Calculated properties

PET-MAD-S 1.6 (machine-learned potential) gives Ti2CS (P63/mmc) a volume per atom of 12.5 A^3/atom. Measurements on it find a volume of 12.49 Å³/atom (diffraction).